We ran rev-vdW-DF2 on ordered Cd₀.₅Mg₀.₅SnO₂ [P4mm] and found that its calculated density is 5.315 g/cm³, its average distance from each atom to its closest neighbor is 2.173 Å, its cell parameter a is 4.022 Å, its lattice parameter c is 8.461 Å and its Mg-site bond length averaged over the 4 nearest neighbours is 2.017 Å.
We ran GGA-PBE on ordered Mg₀.₅Zn₀.₅O [P4̄m2] (+2.4% biaxial strain in the (100) plane) and found that its computed VBM–CBM gap is 1.70 eV. In experiments on Mg0.5Zn0.5O (alloy, P63mc), the band gap is 4.5 eV (film).
We ran PET-MAD-S 1.6 (machine-learned potential) on LuAgSb4O12 [P-1] and found that its Voigt–Reuss–Hill shear modulus is 49.91 GPa, its Young's modulus E in the Hill approximation is 128.6 GPa, its ν_H is 0.288, its aggregate compressional wave velocity V_P is 5.100 km s⁻¹, its speed of sound (shear waves, polycrystal) is 2.781 km s⁻¹ and its Debye temperature from elastic constants is 385.5 K.
We ran SCAN on Ca3Zr3Sn2C2 [P-4m2] (+1% biaxial strain in the (100) plane) and found that its D(E) averaged from about 0.2 eV below to about 0.2 eV above E_F is 0.500 states/eV per atom.
We ran DFT-LDA on Sc₂SeTe₂ [R3̄m] and found that its volume is 25.3 A^3/atom.
When B20 cobalt monosilicide [P2₁3] is calculated with GGA-PBEsol, the lowest ω_opt(Γ) (< 0 if imaginary) is 202.8 cm^-1.
When lutetium monoselenide (LuSe) [F4̄3m] is calculated with r2SCAN meta-GGA (remark: doubtful: it includes the strain energy of another functional's geometry), the enthalpy of formation is -1.45 eV/atom.
We ran PBEsol+D3(BJ) on zinc-blende CdS [F-43m] and found that its volume is 24.2 A^3/atom. When it is measured, the volume is 24.81 Å³/atom (diffraction).
We ran PET-OMat-S (machine-learned potential) on Si₆Ge₅Sn [P3m1] and found that its enthalpy of formation is 0.06 eV/atom.
We ran MACE-MPA-0 (machine-learned potential) on ordered GaP₀.₂₅As₀.₂₅Sb₀.₅ [I4̄] (remark: without LO-TO splitting) and found that its highest-frequency Γ mode without LO–TO splitting is 333 cm^-1.
We ran PET-OMAD-S (machine-learned potential) on barium hexafluorostannate (BaSnF₆) [R3̄] (+0.75% biaxial strain in the (0001) plane) and found that its E_strained − E_unstrained is 0.419 meV per atom and its mean biaxial stress (tension positive) is 0.600 GPa.
We ran DFT-LDA on Ti2TaCo3 [P4/mmm] (on the lattice of Ti2TaRu3) (remark: doubtful) and found that its spin polarisation near the Fermi level is -4.51 % and its maximum spin magnetic moment on a single atom is 0.107 μ_B.
We ran GGA-PBEsol on NaH₂As₃O₉ [P1̄] (+0.5% biaxial strain in the (001) plane) and found that its volume is 11.8 A^3/atom. Experimentally, unstrained NaH2As3O9 (P-1) has a volume of 11.56 Å³/atom (diffraction).
We ran AM05 on In2GaP2Sb [Imm2] and found that its computed lowest direct band-gap energy E_dir is 0.223 eV.
We ran DFT-LDA on ReVS₄ [P6̄m2] and found that its computed VBM–CBM gap is 0.00 eV.
We ran PET-OMat-S (machine-learned potential) on ordered In₀.₆Ga₀.₄P₀.₆As₀.₄ [R3m] and found that its enthalpy of formation is -0.26 eV/atom.
We ran PBEsol+D3(BJ) on ordered ZnS₀.₅Se₀.₅ [P3m1] (+3% uniaxial strain along [11-20]) and found that its volume is 20.3 A^3/atom.
When a sheet of SnHfS2Se2 is calculated with SevenNet-0 (machine-learned potential), the enthalpy of formation is -0.93 eV/atom.
When Bi₂Mg₂Sr [P3̄m1] (on the lattice of CaMg2Bi2) is calculated with PET-OMat-S (machine-learned potential), the stiffness matrix element C44 is 25.56 GPa, the ν_H is 0.280, the aggregate compressional wave velocity V_P is 3.544 km s⁻¹, the speed of sound (shear waves, polycrystal) is 1.960 km s⁻¹ and the Debye temperature from elastic constants is 207.3 K.
When Al6Se5S [Cm] is calculated with PBE+D3(BJ) (remark: doubtful), the m_e* is 0.43 m₀.
When W2Zr2S5Se3 [P3m1] is calculated with GFN1-xTB (tight binding) (remark: doubtful: it relaxed to a cell whose proportions differ from the given one's by over 8%), the volume is 19.6 A^3/atom.
We ran optB88-vdW on Bi₂In₅Ag₃Au₂ [Cm] and found that its D(E) averaged from about 0.4 eV below to about 0.4 eV above E_F is 0.365 states/eV per atom.
We ran PET-OMat-S (machine-learned potential) on Ni₇CoSi₃Ge [Pm] and found that its enthalpy of formation is -0.47 eV/atom.
When ordered W₀.₆₂₅Mo₀.₃₇₅ [R32] is calculated with r2SCAN meta-GGA, the volume is 16.1 A^3/atom.
When YGa₅N₆ [Cm] is calculated with HSE06@PBE, the computed lowest direct band-gap energy E_dir is 3.003 eV.
We ran PET-OMat-S (machine-learned potential) on CuCo [C2/m] (+1.12% shear strain between [001] and [010]) and found that its E_strained − E_unstrained is 0.266 meV per atom and its shear stress τ is 0.668 GPa.
We ran PBE+D3(BJ) on α-tin(II) oxide [P4/nmm] (+3.6% biaxial strain in the (001) plane) and found that its E_strained − E_unstrained is 21.40 meV per atom and its mean biaxial stress (tension positive) is 5.170 GPa.
We ran GGA-PBEsol on GST-124 (GeSb₂Te₄) [I4̄m2] and found that its calculated density is 6.385 g/cm³, its average distance from each atom to its closest neighbor is 2.968 Å, its cell parameter a is 6.018 Å, its lattice parameter c is 11.87 Å and its average distance from the Te site to its first coordination shell is 3.004 Å. In experiments on GeSb2Te4 (stable, layered, R-3m), the density is 6.467 g/cm³ (calculated from lattice parameters).
When ReMgSrBaO₆ [F4̄3m] (-0.75% uniaxial strain along [001]) is calculated with GGA-PBE, the D(E) averaged from about 0.2 eV below to about 0.2 eV above E_F is 0.391 states/eV per atom, the spin polarisation near the Fermi level is 77.48 %, the maximum spin magnetic moment on a single atom is 0.724 μ_B, the E_strained − E_unstrained is 0.416 meV per atom and the uniaxial normal stress (compression negative) is -1.232 GPa.
When NiPd [Imma] is calculated with GGA-PBEsol, the net magnetization is 0.55 Bohr magnetons per atom.
When NiPdCo₆ [Pm] (-3% biaxial strain in the (001) plane) is calculated with GGA-PBEsol, the longest Co–neighbour distance in the first coordination sphere is 2.592 Å and the ε_zz (z normal to the (001) plane) is 1.786 %.
When t-tellurium (-2% biaxial strain in the (0001) plane) is calculated with PBE+D4, the lowest ω_opt(Γ) (< 0 if imaginary) is 79.12 cm^-1.